First-principles data

When BaZrO<sub>3</sub> (barium zirconium oxide) (R-3) is calculated with r²SCAN+D3(BJ), the average high-frequency dielectric constant is 3.937, the directionally averaged long-wavelength refractive index is 1.984 and the n<sub>e</sub> − n<sub>o</sub> is -0.076. Measurements on BaZrO3 (Pm-3m) find an electronic permittivity of 4.
We ran rev-vdW-DF2 on Zr6InGa (Pm-3) and found that its formation energy per atom is -0.27 eV atom⁻¹.
We ran r²SCAN+SOC on ScNbS<sub>4</sub> (P2/c) and found that its atomic volume is 20.4 Å^3/atom.
We ran r2SCAN meta-GGA on SrLaPt<sub>4</sub> (C2/m) and found that its density of states N(E) averaged over approximately E<sub>F</sub> ± 0.4 eV is 0.609 states/eV per atom and its frequency of the highest optical mode at Γ in the computed cell is 195.1 1/cm.
We ran DD-r²SCANH on In2Ga2SSe3 (Pm) (-2% biaxial strain in the (001) plane) and found that its calculated minimum direct band gap is 2.247 eV.
We ran optB88-vdW on Cu<sub>2</sub>Al<sub>7</sub> (P-31m) and found that its calculated E<sub>g</sub> is 0.00 eV.
We ran r²SCAN+rVV10 on Ta<sub>2</sub>O<sub>5</sub> (ditantalum pentoxide) (Pmmn) and found that its atomic volume is 13.7 Å^3/atom. As measured, Ta2O5 (Pmmm) has a volume of 12.73 Å³/atom (diffraction).
When BaCa (R-3m) is calculated with r2SCAN meta-GGA, the phonon-limited in-plane resistivity ρ<sub>ab</sub> at 300 K is 60.28 μΩ-cm, the 300 K lattice-scattering resistivity along c is 80.32 μΩ-cm, the electron-phonon coupling constant λ is 0.403 and the electron MFP at 300 K is 5.496 nm.
When IrPdCuAl (F-43m) is calculated with DFT (PBEsol), the atomic volume is 13.2 Å^3/atom.
When Hf<sub>2</sub>SnSiO<sub>8</sub> (I-4m2) is calculated with r2SCAN meta-GGA (remark: doubtful), the reciprocal of the direction-averaged inverse hole effective mass is 3.716 m_0.
We ran DFT (PBEsol) on MgTiN<sub>2</sub> (R-3m) (+3% biaxial strain in the (0001) plane) and found that its strain energy per atom is 27.83 meV/atom and its average in-plane stress (σ<sub>xx</sub> + σ<sub>yy</sub>)/2 (tensile > 0) is 14.85 GPa.
When NbVCN (P-6m2) is calculated with HSE12s, the net magnetization is 0.38 μB per atom.
When ZrSi<sub>2</sub> (zirconium disilicide) (Cmcm) (+1.5% uniaxial strain along [100]) is calculated with r2SCAN meta-GGA, the atomic volume is 16.9 Å^3/atom. In the lab, unstrained ZrSi2 (Cmcm) shows a volume of 16.79 Å³/atom (diffraction).
We ran TM on RaPdO<sub>3</sub> (P6<sub>3</sub>mc) and found that its CBM effective mass is 1.02 m_0.
We ran LMBJ on KHgF (P4/nmm) and found that its reciprocal of the direction-averaged inverse hole effective mass is 0.279 m_0.
We ran mBEEF on FeB (iron monoboride) (Cmcm) (+1.2% biaxial strain in the (001) plane) and found that its calculated E<sub>g</sub> is 0.00 eV. In experiments on unstrained FeB (Pnma), the band gap is 0 eV (a metal, no gap).
When La<sub>5</sub>Ag (P4/mmm) is calculated with MS-B86bl, the density of states N(E) averaged over approximately E<sub>F</sub> ± 0.2 eV is 1.471 states/eV per atom.
When Ni<sub>5</sub>Pb (Cmmm) is calculated with SevenNet-l3i5 (machine-learned potential), the lowest zone-center optical phonon frequency (negative if imaginary) is 73.40 1/cm.
We ran SevenNet-0 (machine-learned potential) on Na<sub>2</sub>PdClBr<sub>3</sub> (Amm2) and found that its formation energy per atom is -1.18 eV atom⁻¹.
When Sr<sub>3</sub>Al<sub>2</sub>S<sub>6</sub> (I4/mmm) is calculated with DFT (PBEsol), the elastic constant C<sub>44</sub> is 18.09 GPa and the ν<sub>VRH</sub> is 0.368.
When Ba2AuIn3 (Cm) is calculated with MS-PBEl, the density of states N(E) averaged over approximately E<sub>F</sub> ± 0.2 eV is 0.658 states/eV per atom.
We ran SevenNet-l3i5 (machine-learned potential) on PdPtH<sub>6</sub> (R-3) (-0.8% biaxial strain in the (10-10) plane) and found that its strain energy per atom is 0.075 meV/atom and its average in-plane stress (σ<sub>xx</sub> + σ<sub>yy</sub>)/2 (tensile > 0) is -0.252 GPa.
We ran HSE06 hybrid DFT on BaZrAs2O8 (C2/m) and found that its average nearest-neighbor distance at the 6-coordinate Zr site is 2.078 Å.
We ran optB88-vdW on PbFe2I6 (C2/m) and found that its largest atomic spin magnetic moment is 3.428 μB.